Co in I4/mmm by EAM (force field) (remark: doubtful: it relaxed to a cell whose proportions differ from the given one's by over 8%) => shear modulus (Hill average) 55.39 GPa, Young's modulus (Hill average) 152.3 GPa, Poisson's ratio (Hill average) 0.375 [measured: Co (P63/mmc): Poisson's ratio 0.3; Co (α (hexagonal), P63/mmc): Young's modulus 215 GPa (293 K); Co (ε, hcp, P63/mmc): shear modulus 77.3 GPa]
In2PAs in Cm, No. 8 by DFT (PBE) (remark: doubtful) => shear modulus (Hill average) 26.82 GPa, Young's modulus (Hill average) 68.96 GPa, Poisson's ratio (Hill average) 0.285, Vickers hardness (empirical estimate) 4.050 GPa, longitudinal speed of sound in a polycrystal 4.236 km/s, transverse speed of sound in a polycrystal 2.321 km/s
δ-vanadium nitride by GFN1-xTB (tight binding) => shear modulus (Hill average) 44.49 GPa, Young's modulus (Hill average) 122.3 GPa, elastic constant C11 215.3 GPa, elastic constant C12 137.2 GPa, elastic constant C44 48.51 GPa [measured: shear modulus 142 GPa (NaCl type), Young's modulus 380 GPa (cubic, 298 K); VN (Fm-3m): C12 135 GPa (film, line-focus acoustic microscopy); VN (cubic, Fm-3m): C11 537 GPa (epitaxial single-crystal film on MgO(001), 2.6 um thick, SAW velocity directional variation), C44 132 GPa (epitaxial single-crystal film on MgO(001), 2.6 um thick, SAW velocity directional variation)]
NbTaC2 in C2/m, No. 12 by MACE-MPA-0 (machine-learned potential) => shear modulus (Hill average) 197.4 GPa, Young's modulus (Hill average) 499.8 GPa, Poisson's ratio (Hill average) 0.266, longitudinal speed of sound in a polycrystal 7.526 km/s, transverse speed of sound in a polycrystal 4.251 km/s, elastic Debye temperature 627.0 K
Hg3SeTe2 in P3m1, No. 156 by DFT-LDA (remark: doubtful: the k-mesh, or the interpolation on it, may be too coarse) => shear modulus (Hill average) 11.63 GPa, Young's modulus (Hill average) 32.61 GPa, elastic constant C11 75.23 GPa, transverse speed of sound in a polycrystal 1.196 km/s, elastic Debye temperature 127.2 K
bismuth oxytelluride in I4/mmm, No. 139, on the lattice of Bi2O2Se by MACE-MPA-0 (machine-learned potential) => shear modulus (Hill average) 42.68 GPa, Young's modulus (Hill average) 114.0 GPa, elastic constant C11 171.4 GPa, elastic constant C12 111.3 GPa, elastic constant C13 86.23 GPa, elastic constant C33 143.6 GPa
wurtzite indium phosphide by CHGNet 0.3.0 (machine-learned potential) => shear modulus (Hill average) 11.35 GPa, Young's modulus (Hill average) 31.11 GPa, elastic constant C11 54.08 GPa, elastic constant C12 36.14 GPa, elastic constant C13 30.55 GPa, elastic constant C33 56.67 GPa [measured: InP (F-43m): shear modulus 34.3 GPa (isotropic average of measured elastic constants), Young's modulus 89 GPa]
SnMg2GeO6 in R3, No. 146 by SevenNet-0 (machine-learned potential) => shear modulus (Hill average) 71.62 GPa, Young's modulus (Hill average) 185.2 GPa, elastic constant C11 285.5 GPa, elastic constant C12 125.2 GPa, elastic constant C13 80.74 GPa, elastic constant C33 220.2 GPa